Formula & Symmetry & System & experimental value & Theory & Result \\
\hline
ordered Sn$_{0.125}$Si$_{0.875}$ & #156 & +1.2% biaxial strain in the (0001) plane & - & DFT (r2SCAN) & unit cell dimension a 3.972 Å; unit-cell parameter c 13.00 Å; ρ 2.947 g/cm^3; average nearest-neighbor distance 2.395 Å; smallest first-neighbour distance of tin 2.513 Å; distance from tin to the furthest atom in its first coordination sphere 2.602 Å \\
GeSi11C2 & R3m & -2.4% uniaxial strain along [0001] & - & DFT (r2SCAN) & unit cell dimension a 3.672 Å; unit-cell parameter c 61.91 Å; ρ 2.795 g/cm^3; average nearest-neighbor distance 2.158 Å; smallest first-neighbour distance of germanium 2.292 Å; distance from germanium to the furthest atom in its first coordination sphere 2.334 Å \\
Mg$_{2}$CdZnO$_{4}$ (magnesium cadmium zinc oxide) & #166 & +3% uniaxial strain along [0001] & - & DFT (PBEsol) & unit cell dimension a 3.050 Å; unit-cell parameter c 31.29 Å; ρ 5.739 g/cm^3; average nearest-neighbor distance 2.160 Å; smallest first-neighbour distance of magnesium 2.122 Å; distance from magnesium to the furthest atom in its first coordination sphere 2.138 Å \\
Ir1 P1 S1 & #198 & - & Ir1 P1 S1 (pyrite type): density 9.4 g/cm³ (298 K, X-ray density) & hybrid DFT (HSE06) & unit cell dimension a 5.638 Å; ρ 9.460 g/cm^3; average nearest-neighbor distance 2.220 Å; average bond length from Ir to its 6 closest atoms 2.366 Å \\
zinc blende aluminium arsenide & - & -2% biaxial strain in the (111) plane & unstrained AlAs (F-43m): a = 5.661 Å (powder, Debye-Scherrer X-ray diffraction); unstrained AlAs (zincblende, F-43m): density 3.76 g/cm³ & DFT (r2SCAN) & unit cell dimension a 5.622 Å; ρ 3.812 g/cm^3; average nearest-neighbor distance 2.428 Å; smallest first-neighbour distance of arsenic 2.428 Å; distance from arsenic to the furthest atom in its first coordination sphere 2.454 Å; (111) out-of-plane strain 1.002 % \\
Y$_{2}$CoRu$_{3}$P$_{4}$ (yttrium cobalt ruthenium phosphide) & #21 & +2% biaxial strain in the (001) plane & - & DFT (r2SCAN) & unit cell dimension a 5.712 Å; b 9.801 Å; unit-cell parameter c 5.548 Å; ρ 7.099 g/cm^3; average nearest-neighbor distance 2.456 Å; smallest first-neighbour distance of cobalt 2.300 Å \\
ordered Sn$_{0.375}$Ge$_{0.625}$ & #8 & +1% biaxial strain in the (001) plane & - & DFT (r2SCAN) & unit cell dimension a 15.96 Å; b 4.284 Å; unit-cell parameter c 7.330 Å; ρ 5.400 g/cm^3; average nearest-neighbor distance 2.546 Å; smallest first-neighbour distance of germanium 2.489 Å \\
In2Ga3P3Se3 & Pmm2 & - & - & DFT (r2SCAN) & unit cell dimension a 3.950 Å; b 12.16 Å; unit-cell parameter c 5.574 Å; ρ 4.767 g/cm^3; average nearest-neighbor distance 2.419 Å; average bond length from Se to its 2 closest atoms 2.527 Å \\